Ca2VO3 (Immm, no. 71) | HISS | volume: 12.3 Å³/atom
Ba2SrSeO6 (Fm-3m, no. 225) | r²SCAN+D4 | calculated band gap: 3.46 eV
MnRh2Al3 (P4/mmm, no. 123), +0.75% (001) biaxial strain | PBEsol+DMFT | largest lasting moment of a d shell in the paramagnet: 2.425 μB | largest instantaneous moment of a d shell: 2.874 μB
Pb2SeS (P4mm) | GAM | calculated band gap: 0.50 eV; vs measured: PbS0.5Se0.5 (alloy, Fm-3m): band gap = 0.33 eV (300 K)